Computed values

Calculations on MgYSn2 (space group P4/mmm) (shear strain of +1.5% between the [001] and [110] directions) with DFT (r2SCAN) (remark: without LO-TO splitting) yield an ω_max(Γ) of 208 cm^-1.

With DFT-PBEsol, we obtain for LaYPt2 (space group Amm2) (ε_biax = +0.8% in the (001) plane) a lowest zone-centre optic mode frequency (negative when imaginary) of 65.78 cm^-1.

With rVV10, we obtain for SnGe2Se6 (space group C2/m) a lowest zone-centre optic mode frequency (negative when imaginary) of 45.45 cm^-1.

Calculations on CoSi (cobalt monosilicide) (space group Immm) (with the lattice vectors of RuSi) with MACE-MPA-0 (machine-learned potential) yield a lowest zone-centre optic mode frequency (negative when imaginary) of 98.64 cm^-1.

Calculations on InAlB2P4 (space group Pmm2) with DFT (LDA) yield a modulus of rigidity (Hill average) of 67.36 GPa, an aggregate Young's modulus Y (VRH) of 168.6 GPa, an isotropic Poisson ratio (VRH) of 0.251, an empirically predicted hardness HV of 10.17 GPa and a polycrystalline P-wave velocity of 7.430 km/s.

With TASK, we obtain for BaRhCoP2 (space group I-4m2) (with the lattice vectors of BaRhCoAs2) a magnetic moment per atom of 0.2 μ_B/atom.

With DFT-PBEsol, we obtain for In5GaP4Sb2 (space group C222) a calculated energy gap of 0.0 eV.

Calculations on ScRhPdCd (space group F-43m) with DFT (r2SCAN) yield a volume of 17 A^3/atom.

Calculations on WMnCrAl (space group F-43m) with DFT-PBEsol yield a magnetic moment per atom of 0.5 μ_B/atom.

In experiments on PbCl2 (Pnma), a = 7.605 Å (compiled crystal data, on the paper's own axes). In experiments on PbCl2 (Pnma) at ambient pressure, the density is 5.81 g/cm³. With DFT (r2SCAN), we obtain for cotunnite (lead dichloride) (pressure: 8 GPa) a lattice parameter a of 7.111 Å, a cell parameter along the b axis of 4.365 Å, a lattice parameter c of 8.725 Å, a density of 6.821 g/cc, a nearest-neighbor distance averaged over all atoms of 2.848 Å and a min. Pb–1NN distance of 2.812 Å.

Calculations on 3R-silver aluminium oxide with PET-MAD-S 1.6 (machine-learned potential) yield an orientation-averaged phonon thermal conductivity at 300 K of 43.49 W m-1 K-1, a κ_lat ⊥ c at 300 K of 45.86 W m-1 K-1, a phonon thermal conductivity along the c-axis at 300 K of 38.76 W m-1 K-1 and a directionally averaged lattice thermal conductivity at 300 K without isotope scattering of 44.05 W m-1 K-1.

Calculations on MnPtAg (space group I4mm) with hybrid DFT (HSE06) yield a volume of 16 A^3/atom.

Experimentally, unstrained NbRh3 (Pm-3m) has a volume of 14.34 Å³/atom (diffraction). With r2SCAN+SOC, we obtain for L12 NbRh3 (ε_biax = -3% in the (111) plane) a volume of 14 A^3/atom.

Calculations on 1T-titanium disulphide with r2SCAN+D3(BJ) yield a lowest zone-centre optic mode frequency (negative when imaginary) of 138.0 cm^-1.

With DFT (r2SCAN), we obtain for Al3P2Sb (space group P3m1) (-1.6% uniaxial strain parallel to [11-20]) a mean ε_trans of 0.376 %.

With r2SCAN+D4, we obtain for Ag5Cu3 (space group P4/mmm) (+0.75% uniaxial strain parallel to [110]) a volume of 15 A^3/atom.

With DFT-PBEsol, we obtain for V2Zn3 (space group P-1) a lattice parameter a of 2.816 Å, a cell parameter along the b axis of 4.731 Å, a lattice parameter c of 5.480 Å, a density of 7.363 g/cc, a nearest-neighbor distance averaged over all atoms of 2.497 Å and an average distance between Zn and its 12 nearest neighbours of 2.688 Å.

Calculations on GeSi3 (space group P3m1) (at 2 GPa) with GFN1-xTB (tight binding) yield a volume of 22 A^3/atom.

With HSE06+D3, we obtain for CuNCO (space group Cmcm) (remark: doubtful: two programs disagree under rVV10) a volume of 13 A^3/atom.

Calculations on GeClBr (space group C2/m) (pressure: 4 GPa) with r2SCAN+rVV10 yield a longest Br bond length in the first coordination shell of 3.050 Å and a volume change of -15.80 %.

Calculations on Ru3Pd3Ge2Si (space group P-6) with PET-OMAD-S (machine-learned potential) yield a bulk modulus of 200 GPa.

Calculations on Hf2TiS6 (space group P-3m1) (ε_biax = -2% in the (0001) plane) with rVV10 yield a volume of 21 A^3/atom.

With hybrid DFT (HSE06), we obtain for Ge2Sn4SiC (space group Amm2) (-0.8% uniaxial strain parallel to [100]) a volume of 25 A^3/atom.

With DFT (LDA), we obtain for Fr2KLuI6 (space group Fm-3m) (remark: without LO-TO splitting) an ω_max(Γ) of 170 cm^-1.

Calculations on Ta2ZnC (space group R3m) with DFT (r2SCAN) yield a density of 12.80 g/cc, a nearest-neighbor distance averaged over all atoms of 2.332 Å, a lattice parameter a of 3.089 Å, a lattice parameter c of 20.68 Å and a mean distance d_avg of the 12 nearest atoms from the Zn site of 2.967 Å.

Calculations on Ga5P4Sb (space group I-4m2) with PET-OMAD-S (machine-learned potential) yield a heat of formation of -0.3 eV atom⁻¹.

With DFT-PBEsol, we obtain for ordered ZnS0.5Se0.5 (space group I-42d) a heat of formation of -0.7 eV atom⁻¹.

Calculations on Zr2TiZn (space group P4/mmm) with DFT (r2SCAN) (remark: doubtful: it relaxed to a cell whose proportions differ from the given one's by over 8%) yield a volume of 20 A^3/atom.

With MACE-MPA-0 (machine-learned potential), we obtain for Ba3HfZr2O9 (space group P-3m1) a modulus of rigidity (Hill average) of 89.06 GPa, an aggregate Young's modulus Y (VRH) of 223.7 GPa, an elastic stiffness c11 of 267.7 GPa, an elastic stiffness c12 of 91.21 GPa, an elastic stiffness c13 of 98.91 GPa and an elastic stiffness c33 of 259.7 GPa.

Calculations on HgMoO4 (mercuric molybdate) (space group C2/c) with hybrid DFT (HSE06) yield a calculated energy gap of 3.5 eV.

With DFT-PBEsol, we obtain for MgNiP (space group P-6m2) a ΘD (elastic) of 449.9 K.

Calculations on Y2SiMoO8 (space group I-4) (with the lattice vectors of Y2GeMoO8) with hybrid DFT (HSE06) yield a calculated energy gap of 3.8 eV.